According to the RPA on the bulk modulus (on r2SCAN's orbitals), Ca2Al3Si (calcium aluminum silicide) (No. 166) has a B_0 (RPA) of 64 GPa.

According to r2SCAN+rVV10, ordered CdGeSb1.5P0.5 (No. 5) has a magnetization M of 0.0 μ_B/atom.

According to r2SCAN+DMFT at 600 K with a fixed double counting, paramagnetic, Co6Si2B (No. 189) has an E_g (DMFT, paramagnetic) of 0.0 eV, a maximum instantaneous local moment along a single axis (DMFT) of 1.42 μB and a largest long-time local moment (z component, paramagnetic DMFT) of 0.38 μB.

At the HSE level, La5V2O12 (lanthanum vanadium oxide) (No. 12) (remark: the magnetic order is undecided) shows a magnetization M of 0.0 μ_B/atom.

At the r²SCAN level, the (10-1) surface plane of monoclinic LiYO2 shows a surface energy of 0.8 J m-2.

According to r²SCAN, orthorhombic perovskite BiInO3 (No. 33) has a theoretical density of 8.73 g/cc, a formation energy ΔE_cp relative to the most competing phases of 29 meV per atom and an E_coh of 4.18 eV/atom.

At the r²SCAN level, V2IrB2 (vanadium iridium boride) (No. 58) shows a shear elastic modulus of 155 GPa and a Young's modulus E of 397 GPa.

According to r²SCAN, ScFe4Ge2 (scandium iron germanide) (No. 136) has a maximum on-site magnetic moment of 2.60 μB, a spontaneous magnetization of 0.00 T, a modulus of the electron spin polarization P(E_F) of 0.00 % and an energetic preference for ferromagnetism over the lowest-lying alternative ordering of -7 meV per magnetic atom.

According to r2SCAN+U, hexagonal FeInO3 has a net magnetization μ₀M with unconstrained spin directions of 0.00 T and an E_FM − E_min (minimum over collinear and non-collinear orders) of 202 meV per magnetic atom.

At the r2SCAN+rVV10 level, ZrTeSe (No. 156) shows an E_f of -1.3 eV/atom.

At the r²SCAN level, Ni4TiGeO8 (No. 216) shows an E_f of -1.8 eV/atom.

According to r²SCAN, BaCaCoN2 (barium calcium cobalt nitride) (No. 12) has a magnetization M of 0.0 μ_B/atom.

At the r2SCAN+U level, Cu9(PO4)8 (P-1) shows an E_f of -1.6 eV/atom.

According to r²SCAN, Rb8Co3O8 (I-4) has a calculated VBM–CBM gap of 0.6 eV.

At the r²SCAN level, La5AgS8 (lanthanum silver sulfide) (No. 82) shows a compression modulus of 69 GPa.

According to r²SCAN, intermetallic TaMnAl (No. 74) has a theoretical density of 9.72 g/cc, a formation energy ΔE_cp relative to the most competing phases of -23 meV per atom, an E_coh of 5.24 eV/atom and a density of states at the Fermi energy of 0.25 per eV per atom.

According to r²SCAN, the (10-2) surface plane of Ca3ZrSi2O9 (No. 14) has a VBM depth below vacuum of 5.6 eV.

According to r²SCAN, the (001) surface plane of CuGe2P3 (No. 9) (remark: may be polar) has a surface energy of 0.9 J m-2.

At the AFQMC on the volume (with the RPA's size correction) level, Mg2GeO4 (No. 227) shows a bulk modulus from auxiliary-field quantum Monte Carlo of 180.4 GPa, a V_0 (AFQMC) of 10.04 Å^3/atom and a relative change in cell volume on going from DFT to auxiliary-field QMC of 0.2 %. As measured, it has a bulk modulus of 179 GPa (spinel, single crystal, 298 K, adiabatic) and a volume of 10.01 Å³/atom (diffraction).

According to diffusion Monte Carlo on cohesion (with LDA's fixed nodes), MgSeO3 (No. 62) has a DMC cohesive energy of 4.17 eV/atom.

According to r²SCAN, LiBaP (lithium barium phosphide) (No. 194) has a theoretical density of 3.78 g/cc, a formation energy ΔE_cp relative to the most competing phases of -40 meV per atom and an E_coh of 3.44 eV/atom.

According to r²SCAN, Ca5Ga6O14 (calcium gallium oxide) (No. 36) has a magnetization M of 0.0 μ_B/atom.

According to r2SCAN+rVV10, the (011) surface of C18H10O3NSF5 (P21) has a surface energy of 0.1 J m-2.

At the r²SCAN level, C36 HfZn2 (No. 194) shows a compression modulus of 122 GPa.

According to the RPA on the volume (on r2SCAN's orbitals), Ba2ZnSi2O7 (No. 15) has a V_0 (RPA) of 14.93 Å^3/atom. Measurements on it find a volume of 14.81 Å³/atom (293 K, diffraction).

According to r²SCAN, intermetallic TcRu (No. 187) has a calculated VBM–CBM gap of 0.0 eV.

According to AFQMC on the volume (against r2SCAN), Mg2Ge3O8 (No. 12) has a relative change in cell volume on going from DFT to auxiliary-field QMC of 0.1 %.

At the r²SCAN level, intermetallic Pd5In2Al (No. 55) shows a magnetization M of 0.0 μ_B/atom.

At the r²SCAN level, the (20-1) surface plane of intermetallic Fe6Ga (No. 12) shows a work function of 4.0 eV.

According to r²SCAN, the (210) surface of Nb3Al2 (P4/mbm) has a surface energy of 2.5 J m-2.

At the r2SCAN+U+rVV10 level, Na3MoO4 (sodium molybdenum oxide) (No. 31) shows a mean atomic volume of 14 Å^3/atom.

At the r²SCAN level, intermetallic Zr4Co2In5 (No. 10) shows a compression modulus of 100 GPa.